{"formula": "Zn3BeSe4", "sg": "P-43m", "xc": "HSE06", "calculated band gap [eV]": 3.05}
{"formula": "Cs2SnF6", "sg": "P-3m1", "xc": "r2SCAN, of the electrons alone, at long wavelengths", "linear birefringence": 0.021, "index of refraction": 1.501}
{"formula": "Cr3Si", "sg": "Pm-3n", "xc": "r²SCAN", "density [g/cm^3]": 6.67, "energy relative to competing phases [meV atom⁻¹]": -17, "cohesive energy [eV atom⁻¹]": 3.94, "density of states at the Fermi level [per eV per atom]": 0.58, "experiment": "density = 6430 kg/m³ (A15)"}
{"formula": "half-Heusler YNiSb", "xc": "HSE06", "calculated band gap [eV]": 0.45}
{"formula": "ReO3-type CaZrF6", "xc": "r2SCAN, of the electrons alone, at long wavelengths", "index of refraction": 1.378, "linear birefringence": 0.000}
{"formula": "CaBeSi", "sg": "P-6m2", "xc": "PBEsol with the coupling to phonons", "γ [mJ/(mol K²)]": 3.87}
{"formula": "KTaF6", "sg": "Fm-3m", "xc": "GGA-PBEsol", "high-frequency dielectric constant": 1.73, "lowest zone-centre optical mode frequency [cm-1]": 21, "maximum phonon frequency ω_max at Γ (with NAC) [cm-1]": 683}
{"formula": "RbCu2TaSe4", "sg": "Ama2", "xc": "r2SCAN+rVV10", "bulk elastic modulus [GPa]": 26}
{"formula": "Cs3CoF6", "sg": "Fm-3m", "xc": "r²SCAN", "cell volume per atom [Å³ per atom]": 19.9}
{"formula": "KAgTe", "sg": "P63/mmc", "xc": "r2SCAN+rVV10", "ε_s": 9.5}
{"formula": "L12 ScAl3", "xc": "GGA-PBEsol", "isochoric thermal pressure coefficient γ_V at 300 K calculated with PBEsol [MPa/K]": 3.47}
{"formula": "KGaSi", "sg": "P63/mmc", "xc": "r2SCAN, of the electrons alone, at long wavelengths", "linear birefringence": 2.157, "index of refraction": 3.797}
{"formula": "double perovskite LiLa2NbO6", "xc": "an optimally tuned hybrid (PBE-based, with a spin-orbit correction)", "calculated energy difference ΔE_g between the smallest direct and fundamental band gaps using the optimally tuned (OT) hybrid [eV]": 0.06}
{"formula": "YAgS2", "sg": "P3m1", "xc": "GGA-PBEsol", "mean relative phonon linewidth at 300 K (BTE, PBEsol) [%]": 6.9, "κ_L along the lowest-κ_L direction (PBEsol, 300 K) [W/m-K]": 0.80, "κ_L,max/κ_L,min (PBEsol, 300 K)": 1.7, "largest eigenvalue of the κ_l tensor at 300 K (Peierls–Boltzmann equation, DFT-PBEsol) [W/m-K]": 1.40, "phonon mean free path at 50% cumulative lattice thermal conductivity at 300 K (BTE, PBEsol) [nm]": 12.9, "PBEsol-BTE mean phonon thermal conductivity at 300 K neglecting phonon-isotope scattering [W/m-K]": 1.20}
{"formula": "LuPt2Si", "sg": "Pnma", "case": "(211) surface plane", "xc": "r²SCAN", "specific surface energy [J/m^2]": 1.55}
{"formula": "cubic CsPbBr3", "sg": "Pm-3m", "xc": "r2SCAN+rVV10", "effective hole mass m_h* along the direction of largest mass [m_0]": 0.17, "separation ΔE between the top valence band and the next lower band at the hole band edge [eV]": 1.83, "minimum energy separation to the next conduction band for states near the CBM [eV]": 0.00, "closest approach in energy of the top valence band to the next lower band around the VBM [eV]": 1.73, "experiment": "CsPbBr3 (Pnma): hole mass = 0.24 m_e (single crystal, angle-resolved photoelectron spectroscopy)"}
{"formula": "Ca2BiCl", "sg": "R-3m", "xc": "r2SCANh", "magnetic moment per atom [μB/atom]": 0.00}
{"formula": "NiHg", "sg": "Pm-3m", "xc": "r²SCAN", "E_form [eV atom⁻¹]": 0.23}
{"formula": "Ca2YNbO6", "sg": "P21/c", "xc": "HSE06", "calculated band gap [eV]": 5.04}
{"formula": "ErPtSi", "sg": "Pnma", "xc": "r²SCAN", "bulk elastic modulus [GPa]": 148}
{"formula": "CeIn", "sg": "Pmmm", "xc": "r²SCAN", "cell volume per atom [Å³ per atom]": 28.6}
{"formula": "fluorite-type NbH2", "xc": "r²SCAN", "superconducting gap variation over the Fermi surface (r2SCAN) [%]": 25, "intrinsic coherence length ξ_0 [nm]": 549, "intrinsic London penetration depth calculated with r²SCAN [nm]": 39, "λ_ep⟨(ħω)²⟩ with the r²SCAN functional [meV²]": 1096, "logarithmic average phonon frequency ω_log in r2SCAN [meV]": 22.3}
{"formula": "trirutile Li2GeF6", "xc": "HSE06", "calculated band gap [eV]": 8.86}
{"formula": "L10 TiGa", "sg": "P4/mmm", "xc": "linear response in PBEsol", "electron-phonon interaction constant λ": 0.35}
{"formula": "Pt5InSi", "sg": "P4/mmm", "case": "(113) surface plane", "xc": "r²SCAN", "specific surface energy [J/m^2]": 1.73}
{"formula": "Mg2Zn3SeS4", "sg": "I-4m2", "xc": "AMSET (r2SCAN's bands fitted to HSE06's, with spin-orbit coupling)", "Fröhlich scattering fraction for holes in the impurity-free crystal at 300 K [%]": 82}
{"formula": "half-Heusler YPdSb", "xc": "HSE06", "calculated E_g^dir [eV]": 1.35}
{"formula": "KSbSe2", "sg": "C2/c", "xc": "r2SCAN+rVV10", "density [g/cm^3]": 4.12, "energy relative to competing phases [meV atom⁻¹]": -15, "cohesive energy [eV atom⁻¹]": 3.09}
{"formula": "antiperovskite Ce3AlN", "sg": "Pm-3m", "xc": "r²SCAN", "remark": "the magnetic order is undecided", "magnetic moment per atom [μB/atom]": 0.54}
{"formula": "TaH2", "sg": "Fm-3m", "xc": "r²SCAN", "superconducting gap variation over the Fermi surface (r2SCAN) [%]": 31, "intrinsic coherence length ξ_0 [nm]": 60, "intrinsic London penetration depth calculated with r²SCAN [nm]": 42, "λ_ep⟨(ħω)²⟩ with the r²SCAN functional [meV²]": 1489, "logarithmic average phonon frequency ω_log in r2SCAN [meV]": 14.2}
{"formula": "fluorite-type RhH2", "xc": "r²SCAN", "cell volume per atom [Å³ per atom]": 6.8}
{"formula": "beta-HfNBr", "sg": "R-3m", "xc": "r2SCAN+D4", "magnetic moment per atom [μB/atom]": 0.00}